First-principles data

At the HSE level, Rh9NbTa2 (space group P-3m1, no. 164) shows a calculated electronic band gap of 0.00 eV.

Measurements on Al0.75Ga0.25N (alloy, wurtzite, P63mc) find a band gap of 5.25 eV (film, 300 K, deep-UV photoluminescence). According to GGA-PBEsol, GaAl3N4 (space group R3m) has a calculated electronic band gap of 2.89 eV.

According to rVV10, Ti2ZrS2Se4 (space group C2/m, no. 12) has a calculated electronic band gap of 0.00 eV.

According to GGA-PBEsol, LaLiTe2 (space group R-3m, no. 166) has a calculated electronic band gap of 0.93 eV.

According to DSH, SnLiCsF6 (space group P312, no. 149) (in the CsLiTiF6 lattice) has a calculated electronic band gap of 11.89 eV.

According to HSE, Hf4AsGeN2 (space group P-6m2, no. 187) has a calculated electronic band gap of 0.00 eV.

According to DFT-LDA, Ru2O3 (space group R-3c) has a calculated electronic band gap of 0.00 eV.

At the r2SCAN+D3(BJ) level, AgCaTeCl (space group R-3m, no. 166) shows a calculated electronic band gap of 2.26 eV.

According to r2SCAN+rVV10, Sc3AlO (space group P63/mmc) has a calculated electronic band gap of 0.00 eV.

At the HSE level, Ca2SeH2 (space group P-3m1, no. 164) shows a calculated electronic band gap of 2.31 eV.

At the HSE level, CuHg2As2O8 (space group P-1) (remark: doubtful: two programs disagree under PBEsol) shows a calculated electronic band gap of 3.29 eV.

At the vdW-DF-cx level, TeS2 (space group C2, no. 5) (remark: doubtful: it relaxed to a cell whose proportions differ from the given one's by over 8%) shows a calculated electronic band gap of 0.89 eV.

According to GGA-PBEsol, InPt2Sc (space group Cmcm, no. 63) has a calculated electronic band gap of 0.00 eV.

According to sX-LDA, Al2In4P3Sb3 (space group P3m1, no. 156) (uniaxially strained by +1.6% along [11-20], zero transverse strain) has a calculated electronic band gap of 0.00 eV.

According to HSE12s, SnInNb (space group Cmcm, no. 63) (in the ZrInSn lattice) has a calculated electronic band gap of 0.00 eV.

At the HSE level, Ga3InPSbAs2 (space group Pmm2, no. 25) shows a calculated electronic band gap of 0.85 eV.

At the HSE level, YNbGe (space group P4/nmm) shows a calculated electronic band gap of 0.00 eV.

According to HSE06+D3(BJ), Na2PtI6 (space group R-3) (+3% uniaxial strain along [11-20]) has a calculated electronic band gap of 1.58 eV.

According to DFT-LDA, In4Ni (space group Pm-3m, no. 221) has a calculated electronic band gap of 0.00 eV.

At the HSE level, Zn4O3S (space group I-42m, no. 121) (pressure: 12 GPa) shows a calculated electronic band gap of 2.53 eV.

At the HSE level, Zn2Pb3SeSTe3 (space group Cm, no. 8) shows a calculated electronic band gap of 1.25 eV.

According to rev-vdW-DF2, InYAgNaI6 (space group R3, no. 146) has a calculated electronic band gap of 2.31 eV.

According to HSE03, HfPtS2Se2 (space group Cm) (remark: doubtful: the cells may differ in a second way, such as a distortion that only some of them made, so their differences needn't come from the stated change) has a calculated electronic band gap of 0.97 eV.

According to HSE, Al2AgSe3I (space group Cm, no. 8) (in the AgAl2S3I lattice) has a calculated electronic band gap of 2.58 eV.